Calculations on 2H-Ag (under biaxial strain of -3.6% in the (0001) plane) with PBE+D3(BJ) yield an electronic density of states near the Fermi level (within about 0.2 eV) of 0.277 states/eV per atom, an average Fermi velocity of 13.72 10⁵ m/s and a ⟨σ∥⟩ (tension positive) of -9.632 GPa.

Calculations on rock-salt ScN in Fm-3m with r2SCAN+rVV10 yield a volume per atom of 11.4 Å³ per atom. Experiment gives ScN (Fm-3m) a volume of 10.94 Å³/atom (diffraction).

With LAK, we obtain for In₂GaAl₂Sb₅ in Imm2 (remark: doubtful: it includes the strain energy of another functional's geometry) a formation energy per atom of -0.28 eV per atom.

With DFT (LDA), we obtain for Sc₂GaAl₂N₅ in R3m an average electron effective mass of 1.34 m0.

With DFT-PBEsol, we obtain for Sr₂Mn₂O₅ in Pbam (under biaxial strain of -0.75% in the (010) plane) (remark: not the ground state) a magnetic moment of 0.89 μB/atom.

Calculations on Ga4AlAsPSb3 in Cm with DFT-r2SCAN yield an average electron effective mass of 0.19 m0.

With MACE-MPA-0 (machine-learned potential), we obtain for LiAg₂ in Fd3̄m (under biaxial strain of -1% in the (001) plane) a volume per atom of 20.1 Å³ per atom.

Calculations on wurtzite InP in P6₃mc with GFN1-xTB (tight binding) yield a Hill-averaged shear modulus GH of 25.55 GPa, an aggregate Young's modulus Y (VRH) of 68.10 GPa, an elastic constant C11 of 103.5 GPa, an elastic constant C12 of 51.95 GPa, an elastic constant C13 of 43.35 GPa and an elastic constant C33 of 126.9 GPa. When InP (F-43m) is measured, the shear modulus is 34 GPa and the Young's modulus is 89 GPa.

Calculations on KTlI₂ in P3̄m1 with DFT (LDA) (remark: without LO-TO splitting) yield a highest optical phonon frequency at Γ of 126 cm⁻¹.

Calculations on a freestanding sheet of PbS (cell parameters taken from PbSe) with DFT-PBEsol yield an electron affinity (EA) of 3.19 eV.

With DFT-PBEsol, we obtain for KNaAl2Te4 in I422 a calculated lowest direct band-gap energy E_dir of 1.488 eV.

Calculations on Cu₂ScGaO₄ in P3̄m1 with DFT (LDA) yield a volume per atom of 11.5 Å³ per atom.

With CHGNet 0.3.0 (machine-learned potential), we obtain for rock-salt AlN (under biaxial strain of -4.5% in the (110) plane) a strain energy of 62.28 meV/atom and a ⟨σ∥⟩ (tension positive) of -29.00 GPa.

With r2SCAN+rVV10, we obtain for a freestanding sheet of W₂ReS₅Se a magnetic moment of 0.10 μB/atom.

With DFT (LDA), we obtain for a sheet of ZrSeTe (-2% uniaxial strain in its plane, at right angles to a shortest lattice vector) an electronic density of states near the Fermi level (within about 0.2 eV) of 0.309 states/eV per atom, a strain energy of 1.807 meV/atom and a σ2D (uniaxial, tensile positive) of -0.829 N/m.

Calculations on Fe5Co2Pd2Ni in Amm2 (+1% uniaxial strain along [100]) with MACE-MPA-0 (machine-learned potential) yield a volume per atom of 12.7 Å³ per atom.

With DFT-r2SCAN, we obtain for a freestanding sheet of ordered InTe₀.₅Se₀.₅ (biaxially strained in plane by +1.5%) a lowest zone-center optical phonon frequency (negative if imaginary) of 35.33 cm⁻¹.

With DFT-PBEsol, we obtain for Zr₄WC₅ in R3̄m (under biaxial strain of +1% in the (0001) plane) an electronic density of states near the Fermi level (within about 0.2 eV) of 0.245 states/eV per atom, a strain energy of 3.824 meV/atom and a ⟨σ∥⟩ (tension positive) of 5.088 GPa.

With PBE+D3(BJ), we obtain for In₂Ga₂SSe₃ in P3m1 (under biaxial strain of -1% in the (0001) plane) a lowest zone-center optical phonon frequency (negative if imaginary) of 19.49 cm⁻¹.

Calculations on a sheet of V2MoO8 (+1% uniaxial strain along a shortest lattice vector, other dimensions held) with DFT-PBEsol yield an average electron effective mass of 0.88 m0.

With PBE+D3, we obtain for rhombohedral Sb (remark: doubtful: the k-mesh, or the interpolation on it, may be too coarse) an electronic density of states near the Fermi level (within about 0.4 eV) of 0.179 states/eV per atom.

With DFT (LDA), we obtain for Bi₃SbS₃Te₃ in R3m (+1% [11̄00] uniaxial strain) a volume per atom of 28.3 Å³ per atom.

With DFT-PBE, we obtain for Li₂MgSnGe₂ in R3m (under biaxial strain of +0.8% in the (0001) plane) a strain component in the direction normal to (0001) of -0.362 %.

With PET-OMat-S (machine-learned potential), we obtain for GaAlN2 in P3m1 (P3m1 order with 17% unlike pairs) a volume per atom of 11.2 Å³ per atom.